Simulation summary

crystal  space group  case  theory  result  measured
MgZnSe2  Pmma  -  GW (G₀W₀@r2SCAN)  calculated Eg (direct) 3.041 eV  -
RbBaAs  F-43m  -  HSE06  calculated Eg (direct) 1.850 eV; hole conductivity effective mass (directional harmonic mean) 1.136 m_0  -
AlSb  F-43m  +2% biaxial strain in the (111) plane, other dimensions held  TASK  calculated Eg (direct) 2.467 eV  unstrained AlSb (F-43m): smallest direct gap 2.3 eV
HgHfCl6  R-3  +1.5% uniaxial strain along [0001]  LDA  calculated Eg (direct) 1.988 eV  -
sinoite (Si2N2O)  -  +2.25% shear strain between [001] and [100]  optB88-vdW  calculated Eg (direct) 5.007 eV  -
RbCsSe  P4/nmm  -  CAM-B3LYP  calculated Eg (direct) 5.056 eV  -
matlockite-type BaFCl  P4/nmm  +1.2% shear strain between [001] and [110]  HLE16  calculated Eg (direct) 6.889 eV  -
Ga3AlP2As2  Fmm2  -  HSE06  calculated Eg (direct) 2.077 eV  -
CsAcSeTe  R3m  -2.4% uniaxial strain along [0001]  HSE06  calculated Eg (direct) 3.080 eV; energy relative to the unstrained structure 2.659 meV/atom; uniaxial stress (+ tensile, − compressive) -0.825 GPa  -
SrCaBi2O6  R3  -2.25% biaxial strain in the (10-10) plane, other dimensions held  PBEsol  calculated Eg (direct) 2.319 eV  -
SnGe2SiO8  C2/m  -  M05-2X  calculated Eg (direct) 7.990 eV  -
Li6SbO5I  F-43m  -  WC  calculated Eg (direct) 2.102 eV  -
SnGe3S8  C2/m  -  LDA  calculated Eg (direct) 0.633 eV  -
Ga2Al3N5  Imm2  -  HSE06  calculated Eg (direct) 4.412 eV  Ga2Al3N5 (alloy, P63mc): band gap 5.0 eV (film, 10 K, band-edge photoluminescence peak)
In2GaAlN4  P3m1  -  PBEsol0  calculated Eg (direct) 2.167 eV  -
Ca2Y4SO7  R3m  on the lattice of Ca2In4SO7  HSE06  calculated Eg (direct) 4.649 eV  -
Rb2SO2F4  I4/mmm  -  r2SCAN  calculated Eg (direct) 5.021 eV  -
BaSr2CaTe4  P2/m  -0.5% biaxial strain in the (100) plane  HSE06  calculated Eg (direct) 2.349 eV  -
NaICl2  C2/c  -1% biaxial strain in the (001) plane  r2SCAN  calculated Eg (direct) 2.031 eV  -
Ba3Lu4O9  R3  +0.75% shear strain between [1-100] and [0001]  r2SCAN  calculated Eg (direct) 3.949 eV  unstrained Ba3Lu4O9 (R3): band gap 5.64 eV (powder, diffuse reflectance)
Na2TlSbSe4  I-42m  -  DD-RSH-CAM  calculated Eg (direct) 2.985 eV  -
BaLu2O4  Fd-3m  -  RS-DDH  calculated Eg (direct) 5.764 eV  -
LiScSn2O6  R3  -  ωB97X  calculated Eg (direct) 9.396 eV  -
gamma-P3N5  Imm2  -3% uniaxial strain along [100], other dimensions held  PBEsol  calculated Eg (direct) 3.139 eV  -